How well do first-principles methods describe AgPb4O4Cl (P4/n)?

Volume. Calculations give 20.79 Å³/atom with r²SCAN+rVV10, 21.45 Å³/atom with rev-vdW-DF2 and 23.92 Å³/atom with PBE. Measurements give 21.02 Å³/atom (diffraction).

Lattice constant a. Calculations give 8.252 Å with rev-vdW-DF2. Experiment gives 8.197 Å (diffraction).

Lattice constant c. Calculations give 6.301 Å with rev-vdW-DF2. Measurements give 6.257 Å (diffraction).